DFT results

At the HSE06 hybrid DFT level, Pb incorporated on the Sn sublattice (Pb_Sn) in Ruddlesden–Popper Ba₃Sn₂O₇ (1 out of 4) shows a theoretical widest gap near the Fermi level of 2.819 eV and a theoretical gap between filled and empty levels of 2.819 eV.
According to r2SCAN meta-GGA, Sn incorporated on the Ge sublattice (Sn_Ge) in NaGeSbO₅ in No. 15 (1 out of 6) has a theoretical widest gap near the Fermi level of 2.839 eV and a theoretical gap between filled and empty levels of 2.839 eV.
According to HSE06 hybrid DFT, a neutral vacancy on the Ga sublattice (V_Ga) (next to 1 In, 2 Se and 1 Te) in a sheet of In₂GaTeSe₂ (supercell size: 36 atoms) has a theoretical widest gap near the Fermi level of 1.798 eV and a largest spin moment on one atom of 0.144 μB.
At the DD-RSH-CAM level, Ge incorporated on the As sublattice (Ge_As) in Rb₂NaAs in No. 194 (1 out of 8) (remark: doubtful: the cells may be in different spin or electronic states, so their differences needn't come from the stated change) shows a theoretical widest gap near the Fermi level of 0.725 eV, a theoretical gap between filled and empty levels of 0.725 eV and a largest spin moment on one atom of 0.539 μB.
According to DFT (PBEsol), Bi incorporated on the Se sublattice (Bi_Se) in Mg₂SeTe in No. 160 (1 out of 16) has a theoretical widest gap near the Fermi level of 1.002 eV and a theoretical gap between filled and empty levels of 0.404 eV.
At the HISS level, Hf₂N₂Se in No. 71 shows a theoretical widest gap near the Fermi level of 3.496 eV and a theoretical gap between filled and empty levels of 3.496 eV.
At the HSE06 hybrid DFT level, LaAlTa2O8 in Cm shows a theoretical widest gap near the Fermi level of 4.971 eV and a theoretical gap between filled and empty levels of 4.971 eV.
At the HSE06 hybrid DFT level, Ag₄Cd₂Sn₂Te₇Se in No. 1 (closely spaced impurity pair) shows a theoretical widest gap near the Fermi level of 0.598 eV, a theoretical gap between filled and empty levels of 0.598 eV and an interaction energy of the pair (negative for attraction) of -0.010 eV.
At the LC-ωPBE level, Sb incorporated on the As sublattice (Sb_As) in InAlPAs in No. 24 (1 out of 10) shows a theoretical widest gap near the Fermi level of 6.120 eV and a theoretical gap between filled and empty levels of 6.120 eV.
At the rVV10 level, MoF₅ in No. 15 shows a theoretical widest gap near the Fermi level of 2.998 eV and a theoretical gap between filled and empty levels of 0.017 eV.
At the DD-RSH-CAM level, InPO₄ in No. 141 shows a theoretical widest gap near the Fermi level of 7.231 eV and a theoretical gap between filled and empty levels of 7.231 eV. Experiment gives InPO4 (orthorhombic, Cmcm) a band gap of 4.5 eV.
At the HISS level, In incorporated on the Hf sublattice (In_Hf) in Sr₂HfPtO₆ in No. 12 (1 out of 4) shows a theoretical widest gap near the Fermi level of 3.273 eV and a largest spin moment on one atom of 0.180 μB.
At the r²SCANh level, Ag₂CdSiS₃Te in No. 8 shows a theoretical widest gap near the Fermi level of 1.563 eV and a theoretical gap between filled and empty levels of 1.563 eV.
At the HSE06 hybrid DFT level, Au substituting for Zn in Li2ZnSnS4 in Pc (25% Au) shows a theoretical widest gap near the Fermi level of 1.811 eV, a theoretical gap between filled and empty levels of 1.063 eV, a net spin moment of the cell of 1 μB and a largest spin moment on one atom of 0.309 μB. Measurements on undoped Li2ZnSnS4 (Pc) find a band gap of 2.87 eV (powder, diffuse reflectance).
At the HSE06 hybrid DFT level, S incorporated on the O sublattice (S_O) (site 3 of 4) in K₆CuSi₂O₈ in No. 2 (x_S = 4.17%) shows a theoretical widest gap near the Fermi level of 3.116 eV, a theoretical gap between filled and empty levels of 3.116 eV, a net spin moment of the cell of 3 μB and a largest spin moment on one atom of 0.681 μB.
At the r²SCAN+D3(BJ)-ATM level, Pt incorporated on the vanadium sublattice (Pt_V) in scheelite-type LuVO₄ in No. 88 (1 out of 4) shows a theoretical widest gap near the Fermi level of 1.018 eV and a theoretical gap between filled and empty levels of 0.236 eV. Experimentally, undoped LuVO4 (I41/amd) has a band gap of 3.8 eV (single crystal).
At the M05-2X level, SrIn2SnO6 in R3 shows a theoretical widest gap near the Fermi level of 6.496 eV and a theoretical gap between filled and empty levels of 6.496 eV.
At the r²SCAN0+SOC level, P incorporated on the Al sublattice (P_Al) in rhombohedral BiAlO₃ (x_P = 12.5%) shows a theoretical widest gap near the Fermi level of 3.434 eV and a theoretical gap between filled and empty levels of 3.434 eV.
At the DD-RSH-CAM level, KZrF₅ in No. 71 shows a theoretical widest gap near the Fermi level of 13.67 eV and a theoretical gap between filled and empty levels of 13.67 eV.
According to HSE06 hybrid DFT, S incorporated on the P sublattice (S_P) in Mg₂Sn₂PAs₃ in No. 5 (1 out of 4) has a theoretical widest gap near the Fermi level of 1.108 eV and a theoretical gap between filled and empty levels of 0.000 eV.
At the DFT (PBEsol) level, Sb incorporated on the Ir sublattice (Sb_Ir) in Ba₄IrO₆ in No. 167 (1 out of 4) shows a theoretical widest gap near the Fermi level of 1.467 eV and a theoretical gap between filled and empty levels of 0.000 eV.
According to TASK, a neutral interstitial Li atom (Liᵢ) in InAl₃P₄ in No. 160 (supercell size: 32 atoms) has a theoretical widest gap near the Fermi level of 1.995 eV and a theoretical gap between filled and empty levels of 0.000 eV.
At the r²SCAN+D3(BJ)-ATM level, Zn₈STe₇ in No. 160 shows a theoretical widest gap near the Fermi level of 1.008 eV and a theoretical gap between filled and empty levels of 1.008 eV.
According to HSE06 hybrid DFT, Rb2AcYSe4 in P2/m has a theoretical widest gap near the Fermi level of 3.019 eV and a theoretical gap between filled and empty levels of 3.019 eV.
According to HSE06 hybrid DFT, Mg₂Al₄Ti₂SO₁₁ in No. 1 (intermediate defect pair) (remark: doubtful: the cells may differ in a second way, such as a distortion that only some of them made, so their differences needn't come from the stated change) has a theoretical widest gap near the Fermi level of 4.402 eV, a theoretical gap between filled and empty levels of 4.402 eV and an interaction energy of the pair (negative for attraction) of -0.277 eV.
According to HSE06 hybrid DFT, Sn incorporated on the As sublattice (Sn_As) (site 1 of 3) in Al₆PAs₅ in No. 21 (1 out of 10) (remark: doubtful) has a theoretical widest gap near the Fermi level of 0.775 eV and a net spin moment of the cell of 0.999 μB.
According to PBEsol0, CsZnAs in No. 12 has a theoretical widest gap near the Fermi level of 2.307 eV and a theoretical gap between filled and empty levels of 2.307 eV.
At the DD-PBE0 level, thortveitite-type Sc₂Si₂O₇ shows a theoretical widest gap near the Fermi level of 7.725 eV and a theoretical gap between filled and empty levels of 7.725 eV.
At the r²SCAN+D4 level, Ga₈TeSe₃S₄ in No. 6 shows a theoretical widest gap near the Fermi level of 1.421 eV and a theoretical gap between filled and empty levels of 1.421 eV.
At the GW (G0W0 from r²SCAN) level, Ca₃GeS₄ in No. 25 shows a theoretical widest gap near the Fermi level of 1.745 eV and a theoretical gap between filled and empty levels of 1.745 eV.
At the r²SCAN0 level, Fr₅AuBr₄ in No. 69 shows a theoretical widest gap near the Fermi level of 3.888 eV and a theoretical gap between filled and empty levels of 3.888 eV.
According to RS-DDH, La incorporated on the Y sublattice (La_Y) in perovskite YGaO₃ (1 out of 8) has a theoretical widest gap near the Fermi level of 6.354 eV and a theoretical gap between filled and empty levels of 6.354 eV.